First-principles data

formula  space group  case  measured  theory  remark  result
PbSi$_{5}$N$_{8}$  R$\bar{3}$m  in the GeSi$_{5}$N$_{8}$ lattice  -  GFN1-xTB (tight binding)  -  single-crystal elastic constant C33 536.1 GPa; single-crystal elastic constant C44 167.8 GPa
ZnSe  F-43m  on the lattice of ZnS  unstrained ZnSe (phase not stated): band gap 2.7 eV (300 K, direct; zincblende and wurtzite not distinguished)  DFT-HSE06  -  theoretical band gap 3.24 eV
TaW$_{3}$S$_{2}$Se$_{6}$  Pm  -  -  GFN1-xTB (tight binding)  -  near-Fermi-level density of states (DOS, window half-width ≈ 0.4 eV) 0.287 states/eV per atom
ordered GaSe$_{0.75}$S$_{0.25}$  Pm  -  -  PBEsol+D3(BJ)  -  theoretical minimum direct band gap 0.854 eV
FeGa$_{2}$Te$_{4}$ (iron gallium telluride)  P$\bar{4}$2m  +3% biaxial strain parallel to (001)  -  DFT-PBE  not the ground state  near-Fermi-level density of states (DOS, window half-width ≈ 0.2 eV) 0.354 states/eV per atom; spin polarization near E$_{F}$ -55.43 %; maximum site-projected spin moment 3.007 Bohr magnetons
ordered Hf$_{0.25}$Zr$_{0.5}$Ti$_{0.25}$N  Cm  -  -  PW91  -  near-Fermi-level density of states (DOS, window half-width ≈ 0.4 eV) 0.303 states/eV per atom
Ta-Mo-Ga compound Ta$_{2}$MoGa  Fm$\bar{3}$m  -  -  DFT-PBEsol  -  enthalpy of formation 0.00 eV per atom
Rh-Pt compound RhPt  R$\bar{3}$m  -0.8% biaxial strain parallel to (0001)  -  DFT-PBE  -  volume 14.8 Å3/atom
ordered Hf$_{0.5}$Zr$_{0.25}$Ti$_{0.25}$O$_{2}$  C2/m  -  -  DFT-PBE  -  volume 12.3 Å3/atom
ordered Ga$_{0.2}$Al$_{0.8}$As  Cm  in the GaAl$_{4}$P$_{5}$ lattice  -  DFT-PBEsol  -  theoretical band gap 1.11 eV
BiVSe$_{4}$ (bismuth vanadium selenide)  P2/m  -  -  MACE-MPA-0 (machine-learned potential)  doubtful: it includes the strain energy of another functional's geometry  enthalpy of formation -0.34 eV per atom
ZnPtSe$_{2}$ (zinc platinum selenide)  P$\bar{3}$m1  -  -  SevenNet-0 (machine-learned potential)  -  volume 19.3 Å3/atom
SrCaZr2O6  P4/mmm  -  -  DFT-PBE  -  minimum optical phonon frequency ω$_{min}$ at the Γ point (imaginary modes negative) -194.7 1/cm
Cd2InAl3O8  Cm  +4.5% biaxial strain in the (001) plane  -  DFT-PBEsol  -  unit-cell parameter a 18.82 Å; unit cell dimension b 3.345 Å; c lattice constant 5.355 Å; ρ$_{calc}$ 5.469 g/cm^3; average nearest-neighbor distance ⟨d$_{NN}$⟩ 1.965 Å; shortest bond length from In to its first coordination sphere 2.154 Å
TiSiO$_{4}$  Imm2  at a pressure of 7.5 GPa  -  DFT (LDA)  -  theoretical band gap 3.68 eV
Ti-Ag compound TiAg  P4/nmm  -  -  DFT-PBE  -  near-Fermi-level density of states (DOS, window half-width ≈ 0.2 eV) 0.561 states/eV per atom; average Fermi velocity 4.143 10⁵ m/s
ordered PbS$_{0.75}$Se$_{0.25}$  Cmmm  -  -  PBEsol0  -  theoretical band gap 1.47 eV
TiO2  Fd-3m  +0.75% biaxial strain in the (001) plane  unstrained TiO2 (rutile, P42/mnm): static permittivity 100 (static)  DFT (LDA)  -  ε$_{s}$ 6.9
Li-Ca-Ga compound LiCaGa  P$\bar{6}$m2  -  -  DFT-PBEsol  -  volume 22.5 Å3/atom
TiNi$_{4}$GeO$_{8}$  F$\bar{4}$3m  -  -  DFT-PBEsol  not the ground state  unit-cell parameter a 8.233 Å; ρ$_{calc}$ 5.752 g/cm^3; average nearest-neighbor distance ⟨d$_{NN}$⟩ 1.878 Å
ordered AlTe$_{0.25}$Se$_{0.25}$S$_{0.5}$  P3m1  +2% [11$\bar{2}$0] uniaxial strain  -  PBE+D3(BJ)  -  unit-cell parameter a 3.732 Å; c lattice constant 16.07 Å; ρ$_{calc}$ 3.205 g/cm^3; average nearest-neighbor distance ⟨d$_{NN}$⟩ 2.438 Å; shortest bond length from S to its first coordination sphere 2.362 Å; longest S–X distance (X = first-shell neighbor) 2.381 Å
Cd2SSe  R3m  -  -  DFT-r2SCAN  -  directional harmonic mean hole mass ⟨1/m$_{h}$*⟩⁻¹ 0.285 mₑ
BiScAl$_{2}$O$_{6}$ (bismuth scandium aluminum oxide)  I$\bar{4}$2m  -  -  DFT-PBEsol  -  theoretical band gap 2.60 eV
Sr$_{4}$As$_{2}$O  I4/mmm  -  -  revPBE  -  volume 28.8 Å3/atom
ordered InP$_{0.5}$As$_{0.5}$  P$\bar{4}$m2  uniaxial ε_[001] = +4.5%, ε$_{⊥}$ = 0  -  DFT-PBEsol  -  elastic strain energy 13.49 meV atom⁻¹; uniaxial stress (tension positive) 3.597 GPa
h-BN  -  -2.4% biaxial strain parallel to (0001)  unstrained BN (P63/mmc): optical gap 5.96 eV (luminescence excitation)  HSE06@PBE  -  theoretical band gap 5.02 eV
ZrSnTe$_{4}$ (zirconium tin telluride)  P2/m  -  -  MACE-MPA-0 (machine-learned potential)  doubtful: it includes the strain energy of another functional's geometry  enthalpy of formation -0.49 eV per atom
K$_{2}$MgH$_{4}$ (potassium magnesium hydride)  I4/mmm  +3.6% biaxial strain parallel to (001)  -  DFT-PBEsol  -  ε$_{s}$ 9.1
Ag-Cu-Sn compound Ag$_{5}$CuSn$_{2}$  Pmm2  -4.5% [100] uniaxial strain  -  DFT-PBEsol  doubtful  elastic strain energy 9.449 meV atom⁻¹
Ba$_{2}$ZnSb$_{2}$ (barium zinc antimonide)  Ibam  -1% biaxial strain parallel to (001)  -  DFT-PBE  -  elastic strain energy 1.970 meV atom⁻¹; direction-averaged in-plane stress σ$_{ip}$ (positive for tension) -0.899 GPa
BaCaYBiO6  F-43m  on the lattice of BaCaYSbO6  -  HSE06@PBE  -  theoretical minimum direct band gap 4.420 eV
MnFeAs (manganese iron arsenide)  P4/nmm  +1.5% biaxial strain in (001), no Poisson relaxation  -  DFT-PBE  -  total magnetic moment per atom 0.00 μ_B/atom